Simulation summary

Ba2PdGe (R3m) by r2SCAN meta-GGA -> cell volume per atom 40 Å³/atom
Ti5Al (Cmmm) by HSE06 hybrid DFT -> cell volume per atom 17 Å³/atom
Rb2InGaAs2O (P1) by SevenNet-l3i5 (machine-learned potential) -> cell volume per atom 28 Å³/atom
B4P3Sb (I-42m) by HSE06 hybrid DFT -> cell volume per atom 13 Å³/atom
Ti5Co6Ni (Immm) by r2SCAN meta-GGA -> cell volume per atom 12 Å³/atom
NbV2W9 (Immm) by PET-OMAD-S (machine-learned potential) -> cell volume per atom 15 Å³/atom
HfZr2AlN (Cmcm) by DFT-LDA -> cell volume per atom 16 Å³/atom
Ta3V3FeIr (R3) by HSE06 hybrid DFT -> cell volume per atom 15 Å³/atom
ordered W2MoZr0.5Ti0.5S8 (Amm2) by GFN1-xTB (tight binding) (remark: doubtful: it relaxed to a cell whose proportions differ from the given one's by over 8%) -> cell volume per atom 17 Å³/atom
Zr2MoGe2 (P4/mbm) by DFT (PBEsol) -> cell volume per atom 17 Å³/atom
Mg2GeSiO6 (Cc) by rigid-ion Morse (force field) -> cell volume per atom 12 Å³/atom
BeCd3Se4 (P-43m) by DFT-LDA -> cell volume per atom 24 Å³/atom
NiWO4 (P2/c) by r2SCAN meta-GGA (remark: not the ground state) -> cell volume per atom 11 Å³/atom [expt.: volume 10.65 Å³/atom (diffraction)]
Zn3CuS4 (P-43m) by DFT (PBEsol) -> cell volume per atom 19 Å³/atom
MnFe4Co (P3m1) by MEAM (force field) -> cell volume per atom 12 Å³/atom
copper stannate (Pmma) by rev-vdW-DF2 -> cell volume per atom 12 Å³/atom